Crystal  Symmetry  System  Method  Remark  Result  measured
tetragonal Fe7Si  I4/mmm, tetragonal  -  BEEF-vdW  -  near-Fermi-level density of states (DOS, window half-width ≈ 0.2 eV) 0.854 states/eV per atom; spin polarization near the Fermi level -31.49 %; largest single-site spin moment (m_max) 2.465 Bohr magnetons  -
rock-salt yttrium monoselenide  Fm-3m, cubic  -1.6% uniaxial deformation along [001]  GGA-PBEsol  -  near-Fermi-level density of states (DOS, window half-width ≈ 0.2 eV) 0.476 states/eV per atom; Fermi velocity averaged over the Fermi surface 8.626 10⁵ m/s; E(ε) − E(0) 4.185 meV per atom; σ_uniaxial (tensile > 0) -3.662 GPa  -
triclinic NiCo3Ti2SiGe3  P1, triclinic  +2% strain along [100], no Poisson relaxation  HSE06  -  near-Fermi-level density of states (DOS, window half-width ≈ 0.2 eV) 0.426 states/eV per atom; E(ε) − E(0) 4.947 meV per atom; σ_uniaxial (tensile > 0) 5.619 GPa  -
orthorhombic Pt7Ni2  Fmmm, orthorhombic  -  SCAN+rVV10  -  near-Fermi-level density of states (DOS, window half-width ≈ 0.2 eV) 0.926 states/eV per atom; spin polarization near the Fermi level -28.58 %; largest single-site spin moment (m_max) 1.103 Bohr magnetons  -
Ta5Mo3  P4/mmm  -  GGA-PBEsol  -  near-Fermi-level density of states (DOS, window half-width ≈ 0.2 eV) 0.871 states/eV per atom  -
SrP  C2/m  -  r²SCAN  doubtful: the average over energy may be far from the value at the Fermi level itself, and can even change the other way  near-Fermi-level density of states (DOS, window half-width ≈ 0.2 eV) 0.499 states/eV per atom  -
isoferroplatinum (Pt3Fe)  -  +1.6% strain along [111], no Poisson relaxation  r²SCAN  not the ground state  near-Fermi-level density of states (DOS, window half-width ≈ 0.2 eV) 0.757 states/eV per atom; Fermi velocity averaged over the Fermi surface 4.132 10⁵ m/s; spin polarization near the Fermi level -26.04 %; largest single-site spin moment (m_max) 3.527 Bohr magnetons; E(ε) − E(0) 4.296 meV per atom; σ_uniaxial (tensile > 0) 5.904 GPa  unstrained Pt3Fe (Pm-3m): ordered moment 3.3 μB (for Fe, neutron diffraction)
hexagonal Al2Ag3Sr  P6/mmm, hexagonal  -3% uniaxial deformation along [0001]  HLE17  -  near-Fermi-level density of states (DOS, window half-width ≈ 0.2 eV) 0.529 states/eV per atom  -
cubic URb2Br6  Fm-3m, cubic  +4.5% biaxial (001) strain at constant perpendicular cell length  GGA-PBEsol  doubtful  near-Fermi-level density of states (DOS, window half-width ≈ 0.2 eV) 1.107 states/eV per atom; spin polarization near the Fermi level 100 %  -
tetragonal iodine (I)  I4/mmm, tetragonal  -  r2SCAN+D3(BJ)  -  near-Fermi-level density of states (DOS, window half-width ≈ 0.2 eV) 0.481 states/eV per atom  -
tetragonal InZnY2  P4/mmm, tetragonal  -  HSE12  -  near-Fermi-level density of states (DOS, window half-width ≈ 0.2 eV) 0.433 states/eV per atom; Fermi velocity averaged over the Fermi surface 5.317 10⁵ m/s  -
NpH2  Fm-3m  -  rVV10  not the ground state  near-Fermi-level density of states (DOS, window half-width ≈ 0.2 eV) 1.246 states/eV per atom; Fermi velocity averaged over the Fermi surface 1.428 10⁵ m/s; spin polarization near the Fermi level 69.99 %; largest single-site spin moment (m_max) 3.072 Bohr magnetons  -
Fe2Co3Ni4  C2/m  -  r²SCAN  -  near-Fermi-level density of states (DOS, window half-width ≈ 0.2 eV) 0.623 states/eV per atom; spin polarization near the Fermi level -56.62 %; largest single-site spin moment (m_max) 3.026 Bohr magnetons  -
AgZn5  P-62m  -  LDA  -  near-Fermi-level density of states (DOS, window half-width ≈ 0.2 eV) 0.134 states/eV per atom; modulus of rigidity (Hill average) 77.81 GPa; polycrystalline Young's modulus (Hill) 196.7 GPa; elastic constant C11 228.3 GPa; elastic constant C13 95.80 GPa; elastic constant C33 261.6 GPa  -
NiAs-type SnPt  P6_3/mmc, hexagonal  -  TM  -  near-Fermi-level density of states (DOS, window half-width ≈ 0.2 eV) 0.355 states/eV per atom; Fermi velocity averaged over the Fermi surface 10.03 10⁵ m/s  -
cubic BF2  Fm-3m, cubic  -  r²SCAN  -  near-Fermi-level density of states (DOS, window half-width ≈ 0.2 eV) 0.678 states/eV per atom; Fermi velocity averaged over the Fermi surface 2.184 10⁵ m/s  -